When cubic perovskite caesium lead bromide is calculated with DFT (LDA), the energy of formation is -1.50 eV per atom.

We ran DFT (PBE) on willemite-II Si3N4 (I-43d) (+2% uniaxial strain along [001]) and found that its static permittivity is 9.5. Measurements on unstrained Si3N4 (phase not stated) find a static permittivity of 7.5 (300 K).

When calcite-type nickelous carbonate is calculated with DFT (PBE), the calculated band gap is 1.66 eV.

When PbMgSeTe (R3m) is calculated with AM05, the energy of formation is -0.74 eV per atom.

We ran DFT (PBE) on HfGeO4 (hafnium germanate) (Cmmm) (+2% biaxial (001) strain at constant perpendicular cell length) and found that its calculated smallest direct gap is 1.620 eV.

We ran DFT (PBEsol) on AlNbO4 (aluminum orthoniobate) (Imm2) (+2% (001) biaxial strain) and found that its energy relative to the unstrained cell is 4.505 meV/atom and its mean in-plane stress, positive in tension is 2.173 GPa.

When zinc-blende CdSe (F-43m) (+0.5% uniaxial strain along [110]) is calculated with DFT (PBE), the volume is 29.9 Å³ per atom. Experimentally, unstrained CdSe (P63mc) has a volume of 28.05 Å³/atom (diffraction).

When Ta3Nb3In2 (Pmm2) is calculated with MACE-MPA-0 (machine-learned potential), the volume is 18.8 Å³ per atom.

When SnGeTi2O8 (P3) (at 1.5 GPa) is calculated with DFT (r2SCAN) (remark: doubtful), the hole mass (harmonic mean over directions) is 3.299 m_e.

We ran DFT (PBEsol) on Sn3Si3N8 (Pm) (remark: doubtful) and found that its hole mass (harmonic mean over directions) is 2.102 m_e.

When ReMoSSe3 (P3m1) is calculated with DFT (LDA) (remark: doubtful), the largest spin moment on one atom is 0.000 μB.

We ran LAK on LiMnO2 (lithium manganese dioxide) (Pmmn) (+1.5% (010) biaxial strain) and found that its largest spin moment on one atom is 3.629 μB. Experimentally, unstrained LiMnO2 (Pmmn) has an ordered moment of 3.69 μB (for Mn, 11 K, neutron powder diffraction).

We ran PBE0 on KScBr4 (Cmmm) (under +1.5% shear between [001] and [100]) and found that its calculated smallest direct gap is 4.524 eV.

We ran vdW-DF-C09 on Mg7Li (P-6m2) and found that its volume is 22.1 Å³ per atom.

When Ti4Ga3Al (Pmmm) is calculated with MACE-MPA-0 (machine-learned potential), the energy of formation is -0.46 eV per atom.

We ran DFT (PBEsol) on GeSi9 (R3m) (under uniaxial strain of +0.8% in the [0001] direction) and found that its volume is 20.4 Å³ per atom.

We ran DFT (PBEsol) on CdGeH3F3 (Pmmm) and found that its density of states within about 0.2 eV of the Fermi level is 0.100 states/eV per atom.

When MoAs2 (molybdenum diarsenide) (C2/m) (input structure in space group C2/m) is calculated with LAK (remark: doubtful: it includes the strain energy of another functional's geometry), the energy of formation is -0.15 eV per atom.

We ran hybrid DFT (HSE06) on orthorhombic lithium copper vanadate and found that its calculated band gap is 3.00 eV. Experimentally, LiCuVO4 (Imma) has an optical gap of 2.15 eV (single crystal, along b, ellipsometry on cooling).

When Sb4Se3Te3 (Pm) (under uniaxial strain of -3% in the [100] direction) is calculated with PBE+D3(BJ), the lattice constant a is 11.31 Å, the lattice constant b is 4.132 Å, the lattice constant c is 12.45 Å, the density is 6.314 g/cm³, the mean distance to the nearest neighbour is 2.781 Å and the shortest distance from Sb to its first shell of neighbours is 2.638 Å.

When BaFe2HfO6 (P4/mmm) is calculated with DFT (r2SCAN), the density of states within about 0.2 eV of the Fermi level is 0.435 states/eV per atom, the spin polarisation near the Fermi level is -61.64 % and the largest spin moment on one atom is 3.193 μB.

When BiP (bismuth monophosphide) (R3m) is calculated with rVV10, the lowest optical phonon at the zone centre (negative if imaginary) is 149.4 cm⁻¹.

We ran DFT (PBEsol) on CoPdGeSi (Pmn21) and found that its volume is 13.6 Å³ per atom.

When Bi2TiAlO6 (P4/mmm) is calculated with DFT (PBE), the energy of formation is -1.96 eV per atom.

We ran r2SCAN+rVV10 on Pb2SbTaO6 (Pmm2) and found that its calculated band gap is 0.75 eV.

When WS3 (tungsten(VI) sulfide) (P4/ncc) is calculated with RPBE (remark: doubtful: it includes the strain energy of another functional's geometry), the energy relative to the P6/mmm structure is -241.0 meV/atom.

We ran DFT (PBEsol) on FePdPtNi (Pmmm) and found that its density of states within about 0.2 eV of the Fermi level is 0.856 states/eV per atom, its mean Fermi velocity is 3.145 10⁵ m/s, its spin polarisation near the Fermi level is -54.09 % and its largest spin moment on one atom is 3.092 μB.

When Hg2Sn2S2TeSe (Pmm2) is calculated with LAK, the density of states within about 0.4 eV of the Fermi level is 0.302 states/eV per atom.

We ran DFT (r2SCAN) on Al5NP3As (Imm2) (remark: doubtful) and found that its hole mass (harmonic mean over directions) is 0.375 m_e.

We ran PBE+D3(BJ) on Ta2NbMoSe8 (P3m1) and found that its density is 7.832 g/cm³, its mean distance to the nearest neighbour is 2.577 Å, its lattice constant a is 3.385 Å, its lattice constant c is 25.26 Å and its mean distance from the Nb site to its 6 nearest neighbours is 2.586 Å.

We ran DFT (PBEsol) on Si3C2Ge (Imm2) (+1.6% strain along [100], no Poisson relaxation) (remark: doubtful) and found that its energy relative to the unstrained cell is 2.164 meV/atom.

When BaCaF4 (P4/mmm) (+1% (001) biaxial strain) is calculated with DFT (LDA), the calculated smallest direct gap is 6.373 eV.